Within DSH, H8P2ClF (space group F-43m, cubic) is found to have a theoretical band-gap energy of 7.90 eV. AgC2N3 (space group Cmcm) (-1% uniaxial strain along [001]) was studied in TASK, where its electron band mass equals 0.49 m_0. ThMn2Si2 (space group I4/mmm, tetragonal) (120° magnetic spiral) was studied in DFT-PBEsol, where its a-axis lattice constant equals 3.951 angstrom, its c equals 10.24 angstrom, its ρ equals 8.271 g/cc and its avg. NN distance r_NN equals 2.496 angstrom. Measurements on ThMn2Si2 (I4/mmm) find a = 3.998, c = 10.445 Å (diffraction). Rh4AuPb3 (space group P4/mmm, tetragonal) was studied in DFT (LDA), where its DOS within ~0.2 eV of E_F equals 0.427 states/eV per atom. Ga7P2Bi2Sb3 (space group R3m) (at 2 GPa) was studied in DFT (r2SCAN), where its a-axis lattice constant equals 4.198 angstrom, its c equals 72.22 angstrom, its ρ equals 6.025 g/cc, its avg. NN distance r_NN equals 2.517 angstrom, its smallest first-neighbour distance of antimony equals 2.590 angstrom and its longest center-to-vertex distance in the Sb coordination polyhedron equals 2.639 angstrom. YNiGe2 (space group Cmcm, orthorhombic) was studied in PET-OMAD-S (machine-learned potential), where its V/N equals 17.2 Å3/atom. Within hybrid DFT (HSE06), ZrFePd2 (space group I4/mmm, tetragonal) (remark: without LO-TO splitting) is found to have a maximum zone-center phonon frequency (no LO-TO splitting) of 229 cm-1. Within MACE-MPA-0 (machine-learned potential), HfTa3Nb4 (space group Cmmm, orthorhombic) is found to have a lowest Γ-point phonon frequency excluding acoustic modes (imaginary reported as negative) of 73.14 cm-1. Within hybrid DFT (HSE06), Cu2Sn3Pb (space group Pn-3m, cubic) is found to have a V/N of 23.2 Å3/atom. Within PET-OMat-S+D3(BJ) (machine-learned potential), thiocyanogen (space group P212121, orthorhombic) is found to have a V/N of 19.0 Å3/atom. Mn2CoS2O4 (space group Cm, monoclinic) (uniaxial ε_[010] = +1.6%, ε_⊥ = 0) was studied in HISS (remark: doubtful: the k-mesh, or the interpolation on it, may be too coarse), where its total magnetic moment per atom equals 0.70 Bohr magnetons per atom. Within TPSS, Cs3AgH4 (space group Imm2, orthorhombic) (remark: doubtful) is found to have an electron band mass of 0.86 m_0.